Simulation summary

| compound | space group | system | method | remark | result | observed |
|---|---|---|---|---|---|---|
| SnZrTe4 | P2/m, monoclinic | ultrathin sheet, 1 ML | PBE+D3(BJ) | - | mean nearest-neighbour distance 2.904 Å; distance between the outermost atomic planes 3.601 Å; lattice parameter a 3.920 Å; lattice parameter b 7.133 Å | - |
| t-ZrO2 | - | (100) facet, 9.0 Å thick | LDA | doubtful: it includes the strain energy of another functional's geometry | surface energy γ 1.75 J m⁻² | ZrO2 (tetragonal, P42/nmc): mean surface energy 0.9 J/m² (powder, nanostructure, surface enthalpy, nanocrystalline, area from XRD crystallite size, oxide melt solution calorimetry) |
| In4Ba | - | (100) thin film, t ≈ 7 Å, outermost In atoms replaced with Al | PBE | - | E_vac − E_F 3.77 eV | - |
| V2CrTiO8 | C2/m, monoclinic | - | r²SCAN | - | net magnetization 0.33 μB/atom | - |
| ZrHf2S6 | C2/m, monoclinic | ultrathin sheet, 1 ML | MACE-MPA-0+D3(BJ) (machine-learned potential) | - | formation energy per atom -1.58 eV/atom | - |
| Hf2TiN2 | P2/m | - | PET-MAD-S 1.6 (machine-learned potential) | - | polycrystalline shear modulus in the Voigt-Reuss-Hill approximation 110.9 GPa; E_Hill 277.3 GPa; ω_max(Γ) of the simulation cell 556.5 cm^-1; VRH Poisson's ratio 0.250; v_L (polycrystal) 5.492 km s⁻¹; transverse elastic wave velocity in the polycrystal 3.169 km s⁻¹ | - |
| Pd3Zn | P63/mmc | (0001) surface, 6.8 Å film | PBE | - | surface energy γ 1.22 J m⁻² | - |
| GaYO3 | R-3c, rhombohedral | - | revPBE | - | directionally averaged hole effective mass (harmonic mean) 1.074 m0 | - |
| Pd | Fm-3m | (001) surface, 9.8 Å film | PBE | - | E_vac − E_F 5.09 eV | Pd (fcc, Fm-3m): work function 5.12 eV |
| B2 RhSc | - | - | MACE-MPA-0 (machine-learned potential) | - | V/N 16.8 Å3/atom | volume 16.45 Å³/atom (diffraction) |
| Mo4Nb2Ti | Cm, monoclinic | Hf(Nb) defect (14-fold site), sublattice concentration 1/8 | PBEsol | - | density of states N(E) averaged over approximately E_F ± 0.4 eV 0.846 states/eV per atom | - |
| LiInS2 | R3m | (11-20) surface, 7.5 Å film | PBEsol | - | E_vac − E_VBM 6.40 eV | - |
| GaPO4 | I-4, tetragonal | - | HSE06 | - | calculated band gap E_g 6.76 eV | GaPO4 (P3121): band gap 7.1 eV |
| Al2Ga2P3As | Cm, monoclinic | (010) facet, 3.9 Å thick | PBEsol | - | electron affinity (EA) 3.63 eV | - |
| Ag | - | (0001) thin film, t ≈ 7 Å, outermost Ag atoms replaced with Cu | PBE | - | density of states N(E) averaged over approximately E_F ± 0.2 eV 0.359 states/eV per atom | - |
| zinc-blende SiGe | - | - | PBEsol | - | formation energy per atom 0.03 eV/atom | - |
| Zn2Ge2AsP3 | C2, monoclinic | - | PBE | - | average electron effective mass 0.07 m0 | - |
| L10 NiFe | P4/mmm, tetragonal | - | PBE | - | density of states N(E) averaged over approximately E_F ± 0.4 eV 0.715 states/eV per atom; spin polarization near E_F -49.51 %; largest local magnetic moment (spin contribution) 2.811 μ_B | Fe0.5Ni0.5 (alloy, Fm-3m): ordered moment 2.6 μB (for Fe, neutron diffraction and magnetometry) |
| Cs2Ge2ICl2Br3 | P1, triclinic | - | PET-OMat-S+D3(BJ) (machine-learned potential) | - | polycrystalline shear modulus in the Voigt-Reuss-Hill approximation 7.62 GPa; E_Hill 19.17 GPa; ω_max(Γ) of the simulation cell 254.1 cm^-1; enthalpy of mixing ΔH_mix from the Cm end members Cs2Ge2Cl3Br3 and Cs2Ge2I3Br3 5.716 meV per atom | - |
| SnGe3Si2N8 | Pm, monoclinic | neutral V(Ge) defect (site 3 of 3), 28-atom host supercell | PBEsol0 | doubtful | calculated width of the largest electronic gap close to E_F 1.660 eV | - |
| cristobalite-type BPO4 | - | Ge(B) defect, sublattice concentration 1/5 | PET-OMat-S (machine-learned potential) | - | energy of substitution 4.42 eV | - |
| ReVSi4 | C2/m, monoclinic | (100) facet, 15.3 Å thick | r²SCAN | - | E_vac − E_F 4.56 eV | - |
| NbHfO4 | Pmmn, orthorhombic | (010) facet, 5.4 Å thick | PBE | - | mean nearest-neighbour distance 2.042 Å; slab thickness d between the centres of the outermost atoms 3.998 Å; minimum atomic pair distance r_min 1.985 Å | - |
| GaAl3N4 | Cm | - | HSEsol | - | calculated width of the largest electronic gap close to E_F 4.874 eV; calculated gap between the highest occupied and lowest unoccupied levels 4.874 eV | Al0.75Ga0.25N (alloy, wurtzite, P63mc): band gap 5.25 eV (film, 300 K, deep-UV photoluminescence) |
| SnHfS2Se2 | P2/m, monoclinic | - | PET-OMat-S+D3(BJ) (machine-learned potential) | - | B_0 38 GPa | - |
| VSnS4 | P2/m | - | LDA | - | net magnetization 0.09 μB/atom | - |
| zinc-blende ZnO | - | (110) facet, 9.8 Å thick | LDA | doubtful: it includes the strain energy of another functional's geometry | surface energy γ 1.12 J m⁻² | - |
| Zr3S4Se2 | C2/m, monoclinic | ultrathin sheet, 2-layer-thick film | PBE0@PBE | - | E_vac − E_VBM 6.74 eV | - |
| AlGa | Aem2, orthorhombic | (100) facet, 4.6 Å thick | PET-OMat-S (machine-learned potential) | - | surface energy γ 0.62 J m⁻² | - |
| AlCu | - | (100) film, about 9 Å thick, with Ti for the outermost Al | PBEsol | - | mean nearest-neighbour distance 2.467 Å; distance between the outermost atomic planes 7.443 Å; nearest-neighbour separation between a substitutional atom and the host film 2.509 Å | - |
| IrPdGe | P4/nmm | neutral Pd vacancy, 24-atom cell, from the pure elements | PBE | - | E_form 0.96 eV | - |
| FeNiB2 | Pmn21 | (010) surface, 10.2 Å film | SevenNet-0 (machine-learned potential) | - | surface energy γ 1.55 J m⁻² | - |